PET-OMat-S (machine-learned potential) run on Ni1 Rh1 Ti2 (P4/mmm) finished: Hill-averaged shear modulus GH = 40.72 GPa, VRH-averaged elastic modulus E = 113.1 GPa, elastic modulus C11 = 211.7 GPa, elastic modulus C12 = 140.8 GPa, elastic modulus C13 = 153.0 GPa, elastic modulus C33 = 207.4 GPa
PET-OMat-S (machine-learned potential) run on As1 B3 P1 Sb1 (Cm) finished: atomic volume = 14.5 Å³/atom
rigid-ion Morse (force field) run on Ba3 O9 Sc4 (R-3) (remark: without LO-TO splitting) finished: top zone-centre optical mode = 835 cm⁻¹
DD-RSH-CAM run on Na2RbPS4 (I-42m) finished: theoretical band gap = 5.12 eV
rVV10 run on Bi4 Cl4 O1 S1 Se2 (Cm), +4.5% uniaxial strain along [001] (remark: without LO-TO splitting) finished: top zone-centre optical mode = 419 cm⁻¹
HSE06 run on Pd2 Ti3 W1 (Cmmm), at 1.5 GPa finished: theoretical band gap = 0.00 eV
MGGAC run on O3 Se1 (P6322) finished: theoretical band gap = 0.00 eV
r²SCAN run on K2BaCdBiSb (I212121) finished: transverse sound velocity vt of the polycrystalline aggregate = 1.297 km/s, elastic-constant Debye temperature TD = 125.8 K
r²SCAN run on N1 Zn1 Zr2 (R-3m) finished: K0 = 135 GPa
HSE06 run on La6 Mn1 N2 Zn1 (I4/mmm), -1.2% biaxial strain in the (110) plane finished: total magnetic moment per atom = 0.21 μ_B/atom
LDA run on CrMn2Ni (Fm-3m) (remark: doubtful) finished: lowest zone-centre optic mode frequency (negative when imaginary) = 232.0 cm⁻¹
HSE12 run on ZnBr3 (C2), on the lattice of CdBr3 (remark: doubtful: it relaxed to a cell whose proportions differ from the given one's by over 8%) finished: lowest zone-centre optic mode frequency (negative when imaginary) = 21.08 cm⁻¹
r²SCAN run on Ag2 Cu1 Te4 V1 (P-42m) finished: hole effective mass (harmonic mean over directions) = 0.585 m_e, Hill-averaged shear modulus GH = 11.30 GPa, VRH-averaged elastic modulus E = 29.25 GPa, highest Gamma-point phonon wavenumber of the calculated cell = 276.4 cm⁻¹, Poisson's ratio (Voigt–Reuss–Hill average) = 0.294, polycrystalline longitudinal sound velocity = 2.589 km/s
r²SCAN+D3(BJ) run on Al1 Bi1 Br1 S4 Sb1 (Cm), -2.4% biaxial strain in the (001) plane, other dimensions held finished: average distance from each atom to its closest neighbor = 2.531 angstrom, shortest bond length from Al to its first coordination sphere = 2.389 angstrom, maximum first-shell bond length around aluminum = 2.453 angstrom
HSE06 run on C4 Ti3 Zr1 (Cmmm) finished: atomic volume = 10.7 Å³/atom
r²SCAN run on RbK2YI6 (R-3) (remark: doubtful) finished: average electron effective mass = 2.89 m_e
r²SCAN run on La2SeSHF (P3m1), 1 + 1 superlattice finished: orientationally averaged electronic relative permittivity εr,∞ = 6.195, polarization-averaged long-wavelength refractive index = 2.489, Δn (ne − no) = -0.005
optB88-vdW run on Mo9 Nb1 W2 (Immm), +1.5% biaxial strain in the (010) plane finished: near-Fermi-level density of states (DOS, window half-width ≈ 0.4 eV) = 0.615 states/eV per atom
PBEsol run on Se1 Zn1 (Fm-3m), +1% biaxial strain in the (001) plane finished: atomic volume = 18.5 Å³/atom; vs lab value: unstrained Se1 Zn1 (F-43m): volume 22.55 Å³/atom (diffraction)
LMBJ run on Se2 Te1 (C2/m), -1.5% biaxial strain in the (100) plane finished: theoretical band gap = 1.02 eV
PBEsol run on Al2 Cd3 Te6 (R3) finished: elastic-constant Debye temperature TD = 162.9 K
vdW-DF2 run on CaS3 (Aea2), -0.75% biaxial strain in the (001) plane finished: atomic volume = 23.8 Å³/atom
PET-MAD-S 1.6 (machine-learned potential) run on As2 In7 P2 Sb3 (I-4m2) finished: lowest zone-centre optic mode frequency (negative when imaginary) = 32.28 cm⁻¹, orientation-averaged phonon thermal conductivity at 300 K = 9.963 W m-1 K-1, phonon thermal conductivity perpendicular to the c-axis at 300 K = 11.61 W m-1 K-1, Tr(κL)/3 at 300 K with zero isotopic mass variance = 9.993 W m-1 K-1
r²SCAN+D3(BJ) run on As1 Cu1 Li2 S4 (I-42m) finished: theoretical band gap = 1.26 eV
r²SCAN+rVV10 run on As1 Bi9 Sb2 (P1) (remark: without LO-TO splitting) finished: top zone-centre optical mode = 157 cm⁻¹
r²SCAN run on TiSiO4 (Cmmm), at 10 GPa finished: maximum first-shell bond length around silicon = 1.793 angstrom, ΔV/V = -3.405 %
rVV10 run on Al1 Ca1 Ge1 Pd1 (R3m) finished: atomic volume = 21.4 Å³/atom
r²SCAN+D3(BJ) run on Mo2 S5 Se1 W1 (P3m1) finished: hole effective mass (harmonic mean over directions) = 0.853 m_e
PBEsol run on Mn1 Pt5 (Cmmm) (remark: without LO-TO splitting) finished: top zone-centre optical mode = 219 cm⁻¹
r²SCAN run on Cd7 S6 Se1 (R3m) finished: hole effective mass (harmonic mean over directions) = 0.447 m_e
PBEsol run on Ga3 La1 Zn1 (I-4m2) finished: elastic modulus C33 = 130.3 GPa, elastic modulus C44 = 18.05 GPa, ħω_p (directional average) = 3.680 eV, intraband plasma frequency ωp (E ∥ ab) = 3.985 eV, directionally averaged resistivity–mean free path product = 24.36 10⁻¹⁶ Ω m², resistivity–mean free path product in the basal plane = 21.70 10⁻¹⁶ Ω m²
PBEsol run on NiIr2 (P-3m1), on the lattice of RuIr2 finished: average distance from each atom to its closest neighbor = 2.664 angstrom, ⟨d⟩ from the Ni site to its 12 NNs = 2.679 angstrom